According to HSE06, Lu3YO6 (Pm) has a computed VBM–CBM gap of 5.80 eV.
Experiment gives Ti (P63/mmc) a mean surface energy of 1.7 J/m². At the PBEsol level, an omega-phase titanium(11-20) slab (4.5 Å thin film) shows an E_surf of 2.13 J m⁻².
Experiment gives In (I4/mmm) a mean surface energy of 0.63 J/m² (generally measured just below the melting point). According to PET-OMat-S (machine-learned potential), an indium metal(101) slab (I4/mmm) (16.6 Å thin film) has an E_surf of 0.25 J m⁻².
At the PBEsol level, a Cd4SSeTe2(11-20) slab (R3m) (8.8 Å thin film) shows an ionization potential (IP) of 5.51 eV.
At the PBEsol0 level, Cd4Hg2Se5S (P3m1) shows a computed VBM–CBM gap of 1.17 eV.
At the HSE06 level, a chalcopyrite copper indium ditelluride(110) slab (6.5 Å thin film) shows an ionization potential (IP) of 5.36 eV.
According to r2SCAN, a hexagonal niobium disilicide(0001) slab (11.0 Å thin film) has an E_surf of 2.42 J m⁻².
At the r2SCAN level, a neutral Ge-site vacancy (V_Ge) (site 8 of 13) in SnGe13Si2 (P3m1) (supercell of 64 atoms) shows a computed HOMO-LUMO gap of 0.000 eV.
According to PBEsol, Na2LiSc3N3Cl3 (Cm) has a G_Hill of 40.46 GPa, a polycrystalline Young's modulus (Hill) of 100.5 GPa, a maximum phonon frequency at Γ (simulation cell) of 571.6 cm^-1, a mixing enthalpy with respect to R3m NaScNCl and R3m LiScNCl of 1.065 meV/atom, a polycrystalline Poisson's ratio ν (Hill average) of 0.242 and a longitudinal sound speed in the polycrystalline material of 6.264 km/s.
According to PBE, a neutral S-site vacancy (V_S) (site 2 of 4) in Cd3Zn2S4Se (Cm) (supercell of 30 atoms) has a mean outward NN displacement Δr around the defect of 0.037 Å and a largest displacement magnitude among host-lattice atoms of 0.811 Å.
At the PBE level, an isolated sheet of arsenic(III) selenide shows an ionization potential (IP) of 5.49 eV.
At the PET-OMat-S (machine-learned potential) level, Co4SiGe3 (Im-3m) shows a G_Hill of 24.50 GPa, a polycrystalline Young's modulus (Hill) of 69.91 GPa, a maximum phonon frequency at Γ (simulation cell) of 242.2 cm^-1 and a mixing enthalpy with respect to Pm-3m CoSi and Pm-3m CoGe of 27.17 meV/atom.
When BNbO4 (I41/amd) is measured, a = 6.214, c = 5.476 Å (diffraction) and the density is 5.27 g/cm³ (zircon type, X-ray density). At the PBEsol level, zircon-type BNbO4 shows a lattice parameter along the a axis of 6.225 Å, a c-axis length of 5.471 Å, a crystal density of 5.255 g/cm³, an average distance from each atom to its closest neighbor of 1.564 Å and an average distance between Nb and its 8 nearest neighbours of 2.068 Å.
According to PBEsol, Ir3Rh (C2/m) has a lattice parameter along the a axis of 8.952 Å, a lattice constant b of 2.700 Å, a c-axis length of 4.673 Å, a crystal density of 20.29 g/cm³, an average distance from each atom to its closest neighbor of 2.688 Å and a lattice parameter β (conventional cell) of 99.98 degrees.
At the LDA level, the (11-20) surface of Ga2Al3As5 (R3m) (8.1 Å film) shows a computed minimum direct band gap of 1.478 eV.
At the rev-vdW-DF2 level, vanadium on the W site in NbWSe2Te2 (P3m1) (on 1 of 4 sublattice sites) (remark: doubtful) shows a density of states N(E) averaged over approximately EF ± 0.4 eV of 0.592 states/eV per atom.